At the HSE06 level, GaGeO$_{3}$ [P$\bar{3}$1m] shows a calculated direct band gap of 3.97 eV and a calculated band-gap energy (incl. SOC) of 3.87 eV.

According to HSE06, double perovskite Ca$_{2}$ZnWO$_{6}$ has a calculated direct band gap of 4.70 eV.

According to HSE06, Cu$_{2}$InAlSe$_{4}$ [I$\bar{4}$] has a calculated direct band gap of 1.50 eV, a calculated band-gap energy (incl. SOC) of 1.44 eV, a volumetric mass density of 5.19 g/cm^3 and a formation energy ΔE$_{cp}$ relative to the most competing phases of 3 meV per atom.

At the HSE06 level, Sn$_{2}$Nb$_{2}$O$_{7}$ [C2/m] shows a calculated direct band gap of 3.06 eV, a calculated band-gap energy (incl. SOC) of 2.84 eV, a volumetric mass density of 5.57 g/cm^3 and a formation energy ΔE$_{cp}$ relative to the most competing phases of 98 meV per atom. Experimentally, Sn2Nb2O7 (pyrochlore, cubic, Fd-3m) has a band gap of 2.22 eV (powder, UV-vis diffuse reflectance).

According to r2SCANh, In3AsSe3 [R3m] has a calculated direct band gap of 1.51 eV, a calculated band-gap energy (incl. SOC) of 1.42 eV, a volumetric mass density of 5.38 g/cm^3 and a formation energy ΔE$_{cp}$ relative to the most competing phases of 3 meV per atom.

At the HSE06 level, Pr$_{2}$Zr$_{3}$O$_{8}$Cl$_{2}$ [Pbcn] (remark: 4f levels left out) shows a calculated direct band gap of 5.89 eV and a calculated band-gap energy (incl. SOC) of 5.84 eV.

According to HSE06, NaTa$_{3}$O$_{8}$ [P2$_{1}$/c] has a calculated direct band gap of 5.28 eV and a calculated band-gap energy (incl. SOC) of 5.17 eV.

According to HSE06, Ba3YB9O18 [P63/m] has a calculated direct band gap of 7.41 eV.

According to HSE06, ZnMnGe$_{2}$O$_{6}$ [R3] has a calculated direct band gap of 3.13 eV, a volumetric mass density of 5.90 g/cm^3 and a formation energy ΔE$_{cp}$ relative to the most competing phases of 28 meV per atom.

At the HSE06 level, CaLa$_{4}$Si$_{3}$O$_{13}$ [P6$_{3}$] shows a calculated direct band gap of 6.49 eV.

According to HSE06, K$_{4}$Zn$_{3}$F$_{10}$ [I4/mmm] has a calculated direct band gap of 8.04 eV.

According to HSE06, BTe [P6$_{3}$/mmc] has a calculated direct band gap of 3.04 eV.

According to HSE06, Er$_{2}$MgSe$_{4}$ spinel (remark: 4f levels left out) has a calculated direct band gap of 2.18 eV.

At the HSE06 level, AgSeCN [R3m] shows a calculated direct band gap of 3.26 eV and a calculated band-gap energy (incl. SOC) of 2.86 eV.

According to HSE06, MgIn2N2 [P63/mmc] has a calculated direct band gap of 1.21 eV.

At the HSE06 level, Cs$_{2}$GeTe$_{3}$ [C2/m] shows a calculated direct band gap of 1.53 eV.

At the HSE06 level, MgZn$_{4}$Te$_{5}$ [P3m1] shows a calculated direct band gap of 2.27 eV.

According to HSE06, CdAlAsTe [R3m] has a calculated direct band gap of 1.13 eV.

At the r2SCAN0 level, Sr$_{3}$CaO$_{4}$ [Pm$\bar{3}$m] shows a calculated direct band gap of 5.93 eV, a volumetric mass density of 4.70 g/cm^3 and a formation energy ΔE$_{cp}$ relative to the most competing phases of 37 meV per atom.

At the HSE06 level, TiNbSbO$_{6}$ [P$\bar{1}$] shows a calculated direct band gap of 3.46 eV.

At the HSE06 level, TiSn$_{2}$O$_{6}$ [P4$_{2}$/mnm] shows a calculated direct band gap of 3.56 eV.

At the HSE06 level, spinel ZnSc$_{2}$Se$_{4}$ shows a calculated direct band gap of 0.99 eV. As measured, it has a band gap of 1.33 eV (powder, band-to-band photoluminescence peak).

At the HSE06 level, Ca$_{2}$Ge$_{7}$O$_{16}$ [P$\bar{4}$b2] shows a calculated direct band gap of 5.09 eV. When it is measured, the optical gap is 5.5 eV (powder, diffuse reflectance).

At the HSE06 level, MgGe$_{2}$O$_{5}$ [P$\bar{1}$] shows a calculated direct band gap of 4.81 eV.

According to HSE06, Al$_{2}$CS [I$\bar{4}$2d] has a calculated direct band gap of 2.52 eV, a volumetric mass density of 2.68 g/cm^3 and a formation energy ΔE$_{cp}$ relative to the most competing phases of -19 meV per atom.

According to HSE06, In$_{10}$Ge$_{2}$O$_{19}$ [Cmc2$_{1}$] has a calculated direct band gap of 2.41 eV, a calculated band-gap energy (incl. SOC) of 2.41 eV, a volumetric mass density of 5.52 g/cm^3 and a formation energy ΔE$_{cp}$ relative to the most competing phases of 123 meV per atom.

At the HSE06 level, CuBSeS [I2$_{1}$2$_{1}$2$_{1}$] shows a calculated direct band gap of 2.56 eV and a volumetric mass density of 4.96 g/cm^3.

At the HSE06 level, Sr$_{2}$Ge [Pnma] shows a calculated direct band gap of 0.74 eV and a calculated band-gap energy (incl. SOC) of 0.74 eV.

According to HSE06, beta-Zn2V2O7 [C2/m] has a calculated direct band gap of 3.80 eV.

At the HSE06 level, K$_{2}$Ag$_{2}$SnTe$_{4}$ [Fmm2] shows a calculated direct band gap of 0.99 eV and a calculated band-gap energy (incl. SOC) of 0.99 eV.

According to HSE06, Ca$_{5}$BC$_{4}$Cl$_{3}$ [Cmcm] has a calculated direct band gap of 1.76 eV.

At the HSE06 level, CuFeO$_{3}$ [R$\bar{3}$] shows a calculated direct band gap of 1.88 eV, a volumetric mass density of 5.74 g/cm^3 and a formation energy ΔE$_{cp}$ relative to the most competing phases of 155 meV per atom.